First-principles data

At the r²SCAN level, Zr3B2 in P63/mmc shows an enthalpy of formation of -0.59 eV/atom.
At the r²SCAN+rVV10 level, RbTl3Br2Cl2 in R-3m shows a density of 6.47 g/cc, an energy relative to competing phases of 13 meV/atom and a cohesive energy of 3.02 eV/atom.
According to PBEsol+DMFT at 600 K, LuFeO3 orthoferrite has a magnetic-ion share of the DOS at whichever edge of that gap has the smaller share of 36 %.
At the r²SCAN linear response level, LiCo3Rh4 in P4/mmm (transition: Curie) shows a mean-field Curie temperature from linear-response theory of 1245 K, a Curie-Weiss temperature from linear response of 1242 K and a width of the magnon spectrum calculated by linear response of 207 meV.
According to GGA-PBE, LiCaF3 in Pnma has a net spin moment of 0.00 μ_B/atom.
At the r²SCAN level, Ca3BN3 in P4/mmm shows a density of 2.82 g/cc, an energy relative to competing phases of -53 meV/atom and a cohesive energy of 5.10 eV/atom.
According to r²SCAN, Ca2BN2Cl in R-3m has a mean atomic volume of 17.5 A^3/atom. Measurements on Ca2BN2Cl (Pnma) find a volume of 16.94 Å³/atom (diffraction).
According to r²SCAN, Na2ZnO2 in P21/c has an enthalpy of formation of -1.53 eV/atom. As measured, Na2ZnO2 (phase not stated) has a formation enthalpy of -188 kcal/mol (298 K).
At the r²SCAN+rVV10 level, TlLuTe2 in R-3m shows a density of 7.94 g/cc and an energy relative to competing phases of -51 meV/atom. When TlLuTe2 (R-3m) is measured, the density is 7.73 g/cm³ (α-NaFeO2 type, X-ray density).
According to r²SCAN, Pd2InBi2 in P4/mmm has a net spin moment of 0.00 μ_B/atom.
According to r²SCAN+U, V2O3 in C2/c has a maximum magnetic moment on an individual atom of 1.46 Bohr magnetons, a volume magnetization μ_0M of 0.00 T and an energy by which FM order is favored over the best competing order of -21.7 meV per magnetic atom. Measurements on it find an ordered moment of 1.2 μB (for V, neutron diffraction).
At the GGA-PBE level, MoFeSi in Cmcm shows an enthalpy of formation of -0.42 eV/atom.
According to r²SCAN, Li3Mn2NiAs3 in P4/nmm has an enthalpy of formation of -0.65 eV/atom.
At the r²SCAN+rVV10 level, Cs3Lu2Mg2Cl13 in C2 shows a mean atomic volume of 29.2 A^3/atom.
At the GGA-PBE level, Gd2MgGe2 in P4/mbm shows an enthalpy of formation of -0.78 eV/atom.
According to r²SCAN+D3, HgTaS2 in R-3m has a mean atomic volume of 21.4 A^3/atom.
According to GGA-PBE, Li2NH in Pnma has a bulk modulus of 38 GPa.
At the r²SCAN level, Ba3Al5 in P63/mmc shows an enthalpy of formation of -0.29 eV/atom.
According to r²SCAN+U, ZnCrF6 in R-3 (element: Zn) has an average Zn binding energy of 7.01 eV/atom, a V_avg for 100% Zn extraction of 3.50 V, a (V_filled − V_empty)/V_empty for Zn insertion of 3.9 % and an energy of the fully Zn-extracted structure relative to competing phases of -52 meV/atom.
At the r²SCAN level, Sr4Fe3CrO8 in I4/mmm shows a maximum magnetic moment on an individual atom of 3.33 Bohr magnetons, a volume magnetization μ_0M of 0.00 T, an abs((N_↑ − N_↓)/(N_↑ + N_↓)) at E_F of 98 % and an energy by which FM order is favored over the best competing order of -115 meV per magnetic atom.
At the r²SCAN+rVV10 level, 3R-Ta2CS2 shows an energy of exfoliation of 24.6 meV/Å².
According to r²SCAN, CrAlGe in Fdd2 has a mean atomic volume of 14.7 A^3/atom.
According to HSE, RbBO2 in Cmc21 has a theoretical electronic band gap of 5.75 eV.
According to r²SCAN linear response, MoF3 in Pm-3m has a width of the magnon spectrum calculated by linear response of 101 meV, a Curie-Weiss temperature from linear response of -520 K and a spin-wave velocity v_sw from linear-response theory of 36.3 km/s.